* TaPtSe4 (space group P2/m): PBE+D3(BJ) volume 22 Å³/atom
* Cr3Si-type Mo₃Os: PBEsol volume 15 Å³/atom; vs experimental value: volume 15.33 Å³/atom (diffraction)
* BST50 (space group #25), 6 GPa: PBEsol volume 12 Å³/atom
* CoCu₂Al₂ (space group #160), (0001)-plane biaxial strain: +1%: PET-OMat-S (machine-learned potential) volume 13 Å³/atom
* TaW₂HfSe₈ (space group #187): PBE+D3(BJ) volume 21 Å³/atom
* TaNb₅N₆ (space group #187), (0001)-plane biaxial strain: +2.4%: MACE-MPA-0 (machine-learned potential) volume 11 Å³/atom
* CdCl2 (space group R-3m), +0.75% biaxial strain in the (0001) plane: LDA volume 24 Å³/atom; vs experimental value: unstrained CdCl2 (R-3m): volume 24.94 Å³/atom (diffraction)
* In₄Ga₃PAs₆ (space group #160), -1.5% [0001] uniaxial strain: PET-OMat-S (machine-learned potential) volume 26 Å³/atom
* TiMoRu₆ (space group #187), (112̄0)-plane biaxial strain: -0.8%: PET-MAD-S 1.6 (machine-learned potential) volume 14 Å³/atom
* ZrSiC2 (space group P3m1): PET-OMAD-S (machine-learned potential) volume 13 Å³/atom
* NaLiNb₂Se₆ (space group #155), 3 GPa: MACE-MPA-0 (machine-learned potential) volume 23 Å³/atom
* Pb₃Ge₂Si (space group #156): MACE-MPA-0 (machine-learned potential) volume 31 Å³/atom
* Zr₂NbN₃ (space group #63): PBE volume 12 Å³/atom
* IrPd₂Ni₅Si₈ (space group #6), +1.5% [100] uniaxial strain: PET-OMAD-S (machine-learned potential) volume 13 Å³/atom
* KMgAs (space group #129), (100)-plane biaxial strain: -3%: PET-OMAD-S (machine-learned potential) volume 25 Å³/atom
* trigonal Te (space group P3121), +3% uniaxial strain along [1-100]: r2SCAN+D3(BJ) volume 34 Å³/atom; vs experimental value: unstrained Te (P3121): volume 33.99 Å³/atom (diffraction)
* Y3Fe2In7 (space group R-3m): PBE volume 23 Å³/atom
* RuNiSi₂ (space group #4), -1% [010] uniaxial strain: r2SCAN volume 12 Å³/atom
* tetranickel nitride (space group #215): PBEsol volume 10 Å³/atom
* C15b HfNi₅, 10 GPa: PBE volume 12 Å³/atom
* InGa3Sb4 (space group P-4m2), P-4m2 order: PET-OMat-S (machine-learned potential) volume 32 Å³/atom
* TaMoS₄ (space group #187): PBE+D3(BJ) volume 18 Å³/atom
* MoZr2CN2 (space group P3m1), at 6 GPa: PBE volume 11 Å³/atom
* willemite-II Si3N4 (space group I-43d), -2.4% biaxial strain in the (111) plane: PET-OMAD-S (machine-learned potential) volume 9 Å³/atom; vs experimental value: unstrained Si3N4 (P63/m): volume 10.40 Å³/atom (295 K, diffraction)